Simulation summary

According to DFT-PBEsol, ZrCl3 [P63/mcm] has an a of 6.724 Å and a lattice parameter c of 6.003 Å. In the lab, it shows a = 6.383, c = 6.139 Å. According to r2SCAN0, LiCu3TiS4 [#215] has an a of 5.498 Å. In experiments on it, a = 5.506 Å (single crystal, 293 K, single-crystal X-ray diffraction). At the HSEsol level, NaMgF3 [Pnma] shows a calculated bandgap energy of 9.35 eV. According to HSE06, corrected for spin-orbit coupling, monoclinic KLuW2O8 has a calculated minimum direct band gap of 5.15 eV. According to B3LYP, MnBr2 [#164] (remark: it relaxed far from the starting structure) has a calculated minimum direct band gap of 4.74 eV. Experiment gives MnBr2 (P-3m1) a band gap of 4.4 eV (film, 1 layer, 1.7 K, scanning tunnelling spectroscopy). According to BLYP, nickelphosphide (Ni3P) has a Ni spin moment of 0.00 Bohr magnetons. At the vdW-DF-cx level, FeSi2 [Cmce] shows an a of 9.821 Å, a lattice parameter b of 7.729 Å and a lattice parameter c of 7.771 Å. When FeSi2 (Cmce) is measured, a = 9.877, b = 7.814, c = 7.83 Å (beta, orthorhombic, Cmce setting, powder XRD, on the paper's own axes). At the B3LYP level, B3 BeTe shows a heat of formation of -0.56 eV per atom. At the MACE-MPA-0 (a learned potential that was trained on PBE), at its own relaxed structure and not DFT's level, cubic Laves phase LaIr2 shows an average volume per atom of 19.4 Å³ per atom. When it is measured, the volume is 18.92 Å³/atom (diffraction). According to r2SCAN0, EuIn2As2 [#194] has a heat of formation of -0.87 eV per atom. According to DFT (LDA), BiCu3O2(SeO3)2Cl francisite has an average volume per atom of 14.0 Å³ per atom. Experimentally, BiCu3O2(SeO3)2Cl (Pmmn) has a volume of 14.73 Å³/atom (diffraction). According to B3LYP, GdAg2 [#139] has an average volume per atom of 23.3 Å³ per atom. When GdAg2 (I4/mmm) is measured, the volume is 21.84 Å³/atom (diffraction). According to revPBE, KGaSnSe4 [#23] has an a of 6.595 Å, a lattice parameter b of 8.979 Å and a lattice parameter c of 8.902 Å. At the r2SCAN+rVV10 level, rock-salt SrSe [Fm-3m] shows a heat of formation of -2.39 eV per atom. When SrSe (Fm-3m) is measured, the formation enthalpy is -387 kJ/mol (cubic). According to DFT (r2SCAN), rhombohedral Bi2Te3 [#166] has a longitudinal sound velocity of 2.14 km/s, a transverse sound velocity of 1.26 km/s and a Debye temperature of 115 K. Measurements on it find a longitudinal speed of sound of 2600 m/s (bulk reference value), a transverse speed of sound of 1.55 km/s (polycrystal, 300 K, resonant ultrasound) and a Debye temperature of 155 K (rhombohedral). According to DFT-PBEsol, PtS [P42/mmc] has an a of 3.475 Å and a lattice parameter c of 6.068 Å. Measurements on it find a = 3.47, c = 6.11 Å (cooperite, 298 K, X-ray diffraction).